We ran DFT-r2SCAN on Cu4In3AlO8 (P2/m) (+0.5% uniaxial strain along [001]) and found that its distance from Cu to its farthest first-shell neighbor is 1.853 angstrom and its mean lateral strain ε_lat is -0.198 %. We ran MACE-MPA-0 (machine-learned potential) on SnSiSe4 (F-43m) and found that its formation energy per atom is 0.15 eV/atom. Experimentally, S (Fddd) at ambient pressure has a volume of 25.76 Å³/atom (298 K, diffraction). When S (#154) (at 1 GPa) is calculated with PET-OMat-S+D3(BJ) (machine-learned potential), the volume is 21.4 Å^3/atom. We ran DFT-r2SCAN on TiRuPd2Si8 (#10) (at 4 GPa) and found that its length of lattice vector a is 6.356 angstrom, its lattice parameter b is 3.796 angstrom, its c-axis length is 7.852 angstrom, its mass density is 5.322 g/cc, its average nearest-neighbour interatomic distance is 2.465 angstrom and its ⟨d⟩ from the Pd site to its 8 NNs is 2.498 angstrom. As measured, CaTiO3 (Pnma) has an electronic permittivity of 5.7 (single crystal, infrared reflectivity fit). As measured, CaTiO3 (perovskite, Pnma) has a size of the birefringence of 0.017 (at 589 nm). As measured, CaTiO3 (perovskite, optically isometric) has a refractive index of 2.38 (at 589 nm, stabilised by a few per cent calcium aluminate in solid solution). We ran DFT-PBE on cubic CaTiO3 and found that its lowest zone-centre optic mode frequency (negative when imaginary) is -144.9 1/cm, its mean clamped-ion dielectric constant is 6.288, its mean long-wavelength refractive index is 2.508 and its extraordinary minus ordinary refractive index is 0.000. When CrB-type HfAl (at 10 GPa) is calculated with DFT-r2SCAN, the theoretical E_gap is 0.00 eV. When SrCr3O6 (C2/m) is calculated with PBE+U, the volume is 11.4 Å^3/atom. We ran DFT-PBEsol on L10 PdMn (#123) (remark: not the ground state) and found that its net magnetization is 2.24 Bohr magnetons per atom. We ran WC on Ga2AlAs2Sb (#156) and found that its volume is 24.9 Å^3/atom. When MnHfO3 (#161) is calculated with DFT (LDA) (remark: not the ground state; doubtful: it includes the strain energy of another functional's geometry), the formation energy per atom is -2.81 eV/atom. We ran PET-OMat-S (machine-learned potential) on In2GaAlSb4 (Cm) and found that its shear modulus (VRH average) is 21.87 GPa and its E_VRH is 55.54 GPa. We ran DFT-PBEsol on CdGeP2 (R3m) (+1.5% biaxial strain in the (0001) plane) (remark: doubtful) and found that its mean carrier speed at the Fermi energy is 3.527 10⁵ m/s. In the lab, Pd (Fm-3m) shows a band gap of 0 eV (a metal, no gap). We ran revPBE on Pd (#139) and found that its theoretical E_gap is 0.00 eV. We ran PBE+D3(BJ) on Sb4S3Se3 (#26) (+1.2% uniaxial strain along [001]) and found that its distance from S to its farthest first-shell neighbor is 2.681 angstrom and its mean lateral strain ε_lat is -0.218 %. We ran DFT-PBEsol on ZrCrCSi (R3m) and found that its theoretical E_gap is 0.00 eV. When KNaI2 (R-3m) (-1.5% biaxial strain in the (0001) plane) is calculated with DFT-PBEsol, the theoretical E_gap is 3.70 eV. We ran DFT-PBEsol on CsInMo2O8 (P-3m1) (remark: doubtful) and found that its reciprocal of the direction-averaged inverse hole effective mass is 3.353 mₑ. When Cu3SbTe4 (#160) (at 1.5 GPa) is calculated with PBE+D3(BJ), the near-Fermi-level density of states (DOS, window half-width ≈ 0.2 eV) is 0.531 states/eV per atom. We ran DFT-PBEsol on a sheet of GaSBr (-0.5% biaxial strain in its plane) and found that its m_e* is 0.63 mₑ. Experiment gives unstrained GaN (hexagonal, P63mc) a band gap of 3.4 eV. We ran SCAN on wurtzite GaN (#186) (on the lattice of AlN) and found that its theoretical E_gap is 3.09 eV. We ran SevenNet-l3i5 (machine-learned potential) on Fe2PtPdNi8 (#6) (-1.5% uniaxial strain along [001]) and found that its volume is 11.7 Å^3/atom. We ran DFT-PBEsol on BaSrAu10 (P6/mmm) and found that its volume is 21.0 Å^3/atom. When IrPt2PdSi4 (Pm) (+3% uniaxial strain along [001]) is calculated with DFT-PBE, the length of lattice vector a is 5.544 angstrom, the lattice parameter b is 3.523 angstrom, the c-axis length is 6.218 angstrom, the mass density is 10.95 g/cc, the average nearest-neighbour interatomic distance is 2.432 angstrom and the minimum first-shell distance around Ir is 2.425 angstrom. When NaBBr4 (#63) is calculated with PET-OMAD-S+D3(BJ) (machine-learned potential), the formation energy per atom is -1.06 eV/atom.